First-principles data

NbSCl [P-3m1] by vdW-DF-cx → energy of formation -1.34 eV per atom
Ca3Mg2Au2P4 [P-3m1] by r²SCAN+rVV10 → net moment 0.00 μB per atom
A15 Mo3Si [Pm-3n] by DFT (PBEsol) → coherence length without defects 1127 nm, product of λ and the phonons' mean square energy 292 meV², London penetration depth without defects 41 nm, logarithmic mean energy of the phonons that couple 25.0 meV
Li4MgIr2 [P4/mbm] by a learned potential, on a structure that the potential relaxed and DFT didn't → volume by a learned potential, on a structure that it relaxed and DFT didn't 15.44 Å³ per atom, formation energy by a learned potential, on a structure that it relaxed and DFT didn't -0.066 eV per atom, energy above rivals by a learned potential, on a structure that it relaxed and DFT didn't 106 meV per atom
WCrCo2B2 [Pmn21] by DFT (r2SCAN) → net moment 0.00 μB per atom
ZnTeO4 [P2/c] by a calculation of effective masses (r²SCAN on HSE06's structure, without spin-orbit coupling) → hole mass in the lightest direction 1.78 mₑ, hole mass in the heaviest direction 3.81 mₑ, holes' distance to the next band at their edge 0.53 eV, least vertical distance from the electrons' band to the next, near its edge, in r2SCAN 3.11 eV, holes' least distance to the next band, among the states near their edge 0.26 eV
CsSb [I41/a] by r²SCAN+rVV10 → volume 45.1 Å³ per atom [lab value: CsSb (P212121): volume 46.16 Å³/atom (diffraction)]
Ba2BiBr [R-3m] by r²SCAN+rVV10, averaged at 300 K → mean hole mass 1.69 mₑ
RaAu [Cmcm], wavelength: 633, thickness: 10 by PBEsol, for the best-conducting or the mean polarisation (remark: above a zero of ε1 at 3.79 eV that is too damped to count) → energy of the lowest plasmon for the best-conducting or the mean polarisation 6.84 eV
CrTiO3 [Pna21] by r²SCAN+U → largest atomic moment 2.44 μB, magnetisation 0.00 T, lead of parallel spins over the best other order -12 meV per magnetic atom
CaY2Po3 [P-3m1] by DFT (PBEsol) → energy of formation -1.13 eV per atom
BaZrO3 [Imma] by DFT (r2SCAN) → volume 14.9 Å³ per atom [lab value: BaZrO3 (Pm-3m): volume 14.73 Å³/atom (diffraction)]